{"compound": "LuPdAl", "space_group": "Pnma", "system": "+3% [001] uniaxial strain, lateral dimensions fixed", "method": "r²SCAN", "N(E) within ~0.4 eV of E_F [states/eV per atom]": 0.437, "E(ε) − E(0) [meV/atom]": 7.433, "longitudinal stress in uniaxial tension (+) or compression (−) [GPa]": 4.110}
{"compound": "Mo2InGaO8", "space_group": "Imm2", "system": "strained +3% in shear between [001] and [010]", "method": "r²SCAN", "N(E) within ~0.4 eV of E_F [states/eV per atom]": 0.236, "spin polarization near the Fermi level [%]": 79.60, "largest atomic spin magnetic moment [μ_B]": 1.231, "E(ε) − E(0) [meV/atom]": 3.415, "τ_shear [GPa]": 3.218}
{"compound": "MoCoGe", "space_group": "Pnma", "method": "optB88-vdW", "N(E) within ~0.4 eV of E_F [states/eV per atom]": 0.903}
{"compound": "FePt3Ni2", "space_group": "P1", "system": "Cm-ordered", "method": "r²SCAN+rVV10", "N(E) within ~0.4 eV of E_F [states/eV per atom]": 0.696, "spin polarization near the Fermi level [%]": -52.38, "largest atomic spin magnetic moment [μ_B]": 3.344}
{"compound": "NpCuTe2", "space_group": "P21/c", "method": "LDA+SOC", "N(E) within ~0.4 eV of E_F [states/eV per atom]": 1.532, "largest atomic spin magnetic moment [μ_B]": 3.440, "largest absolute orbital contribution to an atom's magnetic moment [μ_B]": 3.648}
{"compound": "Sr4Pd2Au", "space_group": "R3m", "system": "R3m-type order, 75% pairs of dissimilar atoms", "method": "MS-PBEl", "N(E) within ~0.4 eV of E_F [states/eV per atom]": 0.542}
{"compound": "ordered Cd0.5Hg0.5Se", "space_group": "R-3m", "method": "GGA-PBEsol", "N(E) within ~0.4 eV of E_F [states/eV per atom]": 0.381, "energy relative to the P4/mmm ordering [meV/atom]": 15.89}
{"compound": "Y2HfTaZn12", "space_group": "P-6m2", "method": "OFR2", "N(E) within ~0.4 eV of E_F [states/eV per atom]": 0.414}
{"compound": "Al2B5N4As3", "space_group": "Imm2", "method": "GAM", "N(E) within ~0.4 eV of E_F [states/eV per atom]": 0.136}
{"compound": "RhCo3Ni", "space_group": "Imm2", "method": "HSE06", "N(E) within ~0.4 eV of E_F [states/eV per atom]": 0.425, "largest atomic spin magnetic moment [μ_B]": 2.232}
{"compound": "Au3AgBi2In2", "space_group": "Fmmm", "method": "HSE06", "N(E) within ~0.4 eV of E_F [states/eV per atom]": 0.345}
{"compound": "Ag2AsF8", "space_group": "C2/m", "method": "HSE06+D3(BJ)", "N(E) within ~0.4 eV of E_F [states/eV per atom]": 0.171}
{"compound": "RuGaC", "space_group": "P2_1/m", "method": "GGA-PBEsol", "N(E) within ~0.4 eV of E_F [states/eV per atom]": 0.419}
{"compound": "Co5Al7", "space_group": "Amm2", "method": "r²SCAN", "N(E) within ~0.4 eV of E_F [states/eV per atom]": 0.716, "spin polarization near the Fermi level [%]": -34.09, "largest atomic spin magnetic moment [μ_B]": 1.239}
{"compound": "BaSrMn4O8", "space_group": "P-31m", "method": "GGA-PBEsol", "N(E) within ~0.4 eV of E_F [states/eV per atom]": 0.417, "spin polarization near the Fermi level [%]": 80.97, "largest atomic spin magnetic moment [μ_B]": 3.514}
{"compound": "Pd5Sn", "space_group": "Pmmn", "system": "cell parameters taken from Pd5Al", "method": "r²SCAN", "N(E) within ~0.4 eV of E_F [states/eV per atom]": 0.630, "isotropic shear modulus μ (Hill approximation) [GPa]": 63.31, "Young's modulus E in the Hill approximation [GPa]": 174.8, "Poisson's ratio (Hill)": 0.380, "isotropic aggregate V_P [km s⁻¹]": 5.159, "transverse acoustic velocity v_T in polycrystalline form [km s⁻¹]": 2.268}
{"compound": "SrCa2Cu9", "space_group": "R-3m", "method": "GGA-PBEsol", "remark": "doubtful: the average over energy may be far from the value at the Fermi level itself, and can even change the other way", "N(E) within ~0.4 eV of E_F [states/eV per atom]": 0.451}
{"compound": "OsBi6O12", "space_group": "R-3", "system": "pressure: 8 GPa", "method": "r²SCAN", "N(E) within ~0.4 eV of E_F [states/eV per atom]": 0.305}
{"compound": "Fe2InSi", "space_group": "P4/mmm", "system": "opposite spins on successive (100) layers", "method": "r²SCAN", "N(E) within ~0.4 eV of E_F [states/eV per atom]": 0.697, "largest atomic spin magnetic moment [μ_B]": 1.874, "energy relative to the ferromagnetically initialized state [meV per Fe atom]": 28.44}
{"compound": "Nb3MoCu2Al6", "space_group": "P3m1", "system": "strained +1.5% in shear between [11-20] and [0001]", "method": "GGA-PBEsol", "N(E) within ~0.4 eV of E_F [states/eV per atom]": 0.352, "E(ε) − E(0) [meV/atom]": 1.144, "τ_shear [GPa]": 1.659}
{"compound": "Ba3Bi2N7", "space_group": "I4/mmm", "method": "GGA-PBEsol", "N(E) within ~0.4 eV of E_F [states/eV per atom]": 1.062}
{"compound": "TaNiPt", "space_group": "C2/m", "system": "pressure: 1.5 GPa", "method": "GGA-PBEsol", "N(E) within ~0.4 eV of E_F [states/eV per atom]": 0.504}
{"compound": "TaMnIrRh", "space_group": "I-4m2", "method": "GGA-PBEsol", "N(E) within ~0.4 eV of E_F [states/eV per atom]": 0.833, "isotropic shear modulus μ (Hill approximation) [GPa]": 120.2, "Young's modulus E in the Hill approximation [GPa]": 309.4, "largest atomic spin magnetic moment [μ_B]": 2.650, "Poisson's ratio (Hill)": 0.287, "isotropic aggregate V_P [km s⁻¹]": 5.086}
{"compound": "Fe5Ni6Al", "space_group": "Immm", "method": "TM", "N(E) within ~0.4 eV of E_F [states/eV per atom]": 0.677, "spin polarization near the Fermi level [%]": -37.25, "largest atomic spin magnetic moment [μ_B]": 2.695}
{"compound": "Sr3MnN3", "space_group": "P6_3/m", "system": "under biaxial strain of -0.5% in the (0001) plane", "method": "GGA-PBEsol", "N(E) within ~0.4 eV of E_F [states/eV per atom]": 0.472, "largest atomic spin magnetic moment [μ_B]": 0.991, "E(ε) − E(0) [meV/atom]": 0.341, "mean in-plane stress (negative in compression) [GPa]": -0.539}
{"compound": "InGa6As5Bi2", "space_group": "Imm2", "system": "+2.25% biaxial strain in the (001) plane", "method": "GGA-PBEsol", "N(E) within ~0.4 eV of E_F [states/eV per atom]": 0.094, "E(ε) − E(0) [meV/atom]": 5.928, "mean in-plane stress (negative in compression) [GPa]": 1.681}
{"compound": "NbNi3", "space_group": "P21/m", "method": "OFR2", "N(E) within ~0.4 eV of E_F [states/eV per atom]": 0.587}
{"compound": "TiNiSi-type MnCoSi", "system": "under biaxial strain of +2% in the (001) plane", "method": "optB88-vdW", "N(E) within ~0.4 eV of E_F [states/eV per atom]": 0.694, "spin polarization near the Fermi level [%]": -20.62, "largest atomic spin magnetic moment [μ_B]": 2.901, "measured": "unstrained MnCoSi (Pnma): ordered moment = 2.6 μB (for Mn, at 4.2 K, by neutron diffraction)"}
{"compound": "FeAg2ZnO4", "space_group": "P2/m", "system": "↑↑ spin arrangement", "method": "GGA-PBEsol", "N(E) within ~0.4 eV of E_F [states/eV per atom]": 0.381, "spin polarization near the Fermi level [%]": -79.46, "largest atomic spin magnetic moment [μ_B]": 1.640}
{"compound": "TiCo6Si5", "space_group": "Cmmm", "method": "r²SCAN", "N(E) within ~0.4 eV of E_F [states/eV per atom]": 0.357, "spin polarization near the Fermi level [%]": 25.79, "largest atomic spin magnetic moment [μ_B]": 1.106}
{"compound": "TiCr2Ag9", "space_group": "P4/mmm", "method": "GGA-PBEsol", "N(E) within ~0.4 eV of E_F [states/eV per atom]": 0.597, "spin polarization near the Fermi level [%]": 17.73, "largest atomic spin magnetic moment [μ_B]": 3.965}
{"compound": "CoPd2", "space_group": "Cmcm", "system": "↑↑ spin arrangement", "method": "OFR2", "N(E) within ~0.4 eV of E_F [states/eV per atom]": 1.076, "spin polarization near the Fermi level [%]": -65.44, "largest atomic spin magnetic moment [μ_B]": 2.066}